First-principles data

rev-vdW-DF2 run on TiBaCs₂Se₅ [Pnma, #62] finished: magnetic moment per atom = 0.00 μB per atom
DFT-r2SCAN run on Cr₂Si [Pnma, #62] finished: magnetic moment per atom = 0.00 μB per atom
r2SCAN+rVV10 run on Zn2WO5 [P-1] finished: magnetic moment per atom = 0.00 μB per atom
r2SCAN+rVV10 run on LaVS4 [P-1] finished: magnetic moment per atom = 0.00 μB per atom
DFT-PBEsol run on TiHfNiLa₄N₇ [P4₂mc, #105] finished: magnetic moment per atom = 0.00 μB per atom
r2SCAN+U run on HfMnN₂ [I4₁/amd, #141] finished: magnetic moment per atom = 0.00 μB per atom
r2SCAN+rVV10 run on NaCrTe2 [Fd-3m] finished: magnetic moment per atom = 0.75 μB per atom; vs experiment: NaCrTe2 (P-3m1): saturation moment per atom = 0.65 μB (single crystal, in a saturating field, 2 K, SQUID magnetometry)
r2SCAN+rVV10 run on SnSrSe₂ [P4/mmm, #123] finished: magnetic moment per atom = 0.00 μB per atom
DFT-r2SCAN run on LaV₃SiBi [P-6m2, #187] finished: magnetic moment per atom = 0.20 μB per atom
r2SCAN+rVV10 run on Cu3HgS8 [R-3] finished: magnetic moment per atom = 0.00 μB per atom
r2SCAN+rVV10 run on AuYBaTeSe₂ [C2/m, #12] finished: magnetic moment per atom = 0.00 μB per atom
r2SCAN+rVV10 run on Cu₂TlSe₂ [P-3m1, #164] finished: magnetic moment per atom = 0.00 μB per atom
r2SCAN+U+rVV10 run on MnInO₅As [P2₁/c, #14] finished: magnetic moment per atom = 0.00 μB per atom
DFT-r2SCAN run on Pd₉CoNb₂ [I4/mmm, #139] finished: magnetic moment per atom = 0.00 μB per atom
DFT-r2SCAN run on IrCo₄Y [P-6m2, #187] finished: magnetic moment per atom = 1.27 μB per atom
r2SCAN+rVV10 run on ZnSnS [C2/m] finished: magnetic moment per atom = 0.00 μB per atom
DFT-r2SCAN run on Fe₅Si₂S [R-3m, #166] finished: magnetic moment per atom = 0.16 μB per atom
DFT-PBEsol run on TiMnRu2Si2 [P-3m1] finished: magnetic moment per atom = 0.00 μB per atom
DFT-r2SCAN run on FeNaGeO₄ [Pnma, #62] finished: magnetic moment per atom = 0.00 μB per atom
r2SCAN+rVV10 run on SnFe₄Se₃S₂ [P4/nmm, #129] finished: magnetic moment per atom = 0.00 μB per atom
r2SCAN+rVV10 run on HfPdBi₂O₆ [R-3m, #166] (remark: the magnetic order is undecided) finished: magnetic moment per atom = 0.00 μB per atom
DFT-r2SCAN run on CaMg2N2 [P-3m1] finished: magnetic moment per atom = 0.00 μB per atom
DFT-r2SCAN run on Fe₈P [P6₃/mmc, #194] finished: magnetic moment per atom = 2.28 μB per atom
DFT-HSE06 run on Hf₆PbSr₂O₁₆ [R-3, #148] finished: magnetic moment per atom = 0.00 μB per atom